| Crystal | Symmetry | System | Method | Volume per atom [Å^3/atom] | experiment |
|---|---|---|---|---|---|
| CsCaCO3F | P-6m2, #187 | - | r2SCAN | 16.2 | CsCaCO3F (P-62m): volume 16.19 Å³/atom (293 K, diffraction) |
| MgSc2HfO6 | R-3, #148 | - | r²SCAN-L | 12.0 | - |
| Rb2Te5 | C2/m, #12 | - | r2SCAN | 40.4 | - |
| ZnGePAs | R3m | at 4 GPa | r²SCAN+SOC | 20.3 | - |
| BeHg3TeS3 | R3m, #160 | -2.4% uniaxial strain along [1-100] | LDA | 23.2 | - |
| In4AlAsSb4 | R3m, #160 | - | PET-MAD-S 1.6 (machine-learned potential) | 32.4 | - |
| AlS | P63/mmc | at 6 GPa | r²SCAN+D3(BJ) | 19.2 | - |
| gold (Au) | R-3m, #166 | - | vdW-DF3-opt2 | 17.5 | Au (Fm-3m): volume 16.96 Å³/atom (diffraction) |
| Sr2NH | R3m | - | LDA | 18.6 | - |
| MoPt3 | P6_3/mmc, #194 | - | EAM (force field) | 15.5 | - |
| C15 CaAl2 | Fd-3m, #227 | - | AM05 | 20.8 | volume 21.49 Å³/atom (diffraction) |
| Sn3S2Se4 | P3m1 | -0.5% uniaxial strain along [0001] | rVV10 | 25.8 | - |